Simulation summary

Zn2Si2As3Sb in C2 by SevenNet-0 (machine-learned potential) -> volume 23.6 Å³/atom
RbKH2I4 in I4 by MACE-MPA-0 (machine-learned potential) -> transverse speed of sound in a polycrystal 1.119 km/s, elastic Debye temperature 110.8 K
SrGa2 in P6/mmm by r2SCAN -> calculated band gap 0.00 eV
SiO2 in P212121 by MACE-MPA-0 (machine-learned potential) -> volume 15.5 Å³/atom; vs measured: volume = 15.57 Å³/atom (diffraction)
Ba2TlNbO6 in Fm-3m by PBEsol -> volume 14.8 Å³/atom
MoRu5 in Cmmm, at 1.5 GPa by revTPSS -> density of states within about 0.2 eV of the Fermi level 1.072 states/eV per atom
ScZrBi in I4/mmm by r2SCAN -> lattice constant a 4.242 Å, lattice constant c 16.21 Å, density 7.862 g/cm³, mean distance to the nearest neighbour 3.009 Å, shortest distance from Bi to its first shell of neighbours 3.013 Å, longest distance from Bi to its first shell of neighbours 3.142 Å
rock salt neptunium monotelluride by r2SCAN -> net moment 2.29 μB/atom
Ir3Te4 in R-3m, -0.8% biaxial strain in the (11-20) plane by r2SCAN -> lattice constant c 36.19 Å, density 10.90 g/cm³, mean distance to the nearest neighbour 2.629 Å, shortest distance from Te to its first shell of neighbours 2.663 Å, longest distance from Te to its first shell of neighbours 2.690 Å, strain normal to the (11-20) plane 0.638 %
SrTa4O11 in P6322, at 12 GPa by HSE06 -> volume 12.3 Å³/atom; vs measured: SrTa4O11 (P6322) at ambient pressure: volume = 13.05 Å³/atom (295 K, diffraction)
HgBe2SeTe2 in C222 by r2SCAN-L (remark: doubtful: it includes the strain energy of another functional's geometry) -> energy of formation -0.16 eV/atom
TiCoCu in I4mm, at 7.5 GPa by EAM (force field) (remark: doubtful: it relaxed to a cell whose proportions differ from the given one's by over 8%) -> volume 12.7 Å³/atom
LiMnPO in Pmma by r2SCAN -> largest spin moment on one atom 2.959 μB
TaCo5 in Cmmm, no spin by GAM -> density of states within about 0.4 eV of the Fermi level 1.736 states/eV per atom
SrMnZnP in P4/nmm by PBEsol+DMFT -> largest lasting moment of a d shell in the paramagnet 1.557 μB, largest instantaneous moment of a d shell 2.405 μB, mass enhancement of the quasiparticles 3.116
Li2MnGeSe4 in I-42m, spins up-up-down by HSE06 -> calculated band gap 2.32 eV
YAg2Al2 in I4/mmm by PBEsol+SOC -> density of states within about 0.2 eV of the Fermi level 0.527 states/eV per atom
manganese aluminum (MnAl) in P4/mmm, +1.5% uniaxial strain along [110] by PBEsol -> calculated band gap 0.00 eV
Sn2As2Se5 in P-3m1, P-3m1 order with 0% unlike pairs by LDA -> density of states within about 0.4 eV of the Fermi level 0.413 states/eV per atom
B5P2AsSb2 in P1, P1 order with 44% unlike pairs by LDA (remark: doubtful: it includes the strain energy of another functional's geometry) -> energy of formation 0.01 eV/atom
Cs2CrClBr5 in I4mm, +2.4% biaxial strain in the (001) plane, other dimensions held by rev-vdW-DF2+U -> density of states within about 0.2 eV of the Fermi level 1.350 states/eV per atom, spin polarisation near the Fermi level 16.61 %, largest spin moment on one atom 3.131 μB
Ba3Sc2ZrO9 in P-3m1 by r2SCAN -> volume 14.8 Å³/atom
KGaTe2 in I-42d, on the lattice of AgGaTe2 by r2SCAN -> calculated band gap 2.28 eV
Mg2Y3Al in P-3m1 by PET-OMat-S (machine-learned potential) (remark: without LO-TO splitting) -> top optical phonon 234 cm-1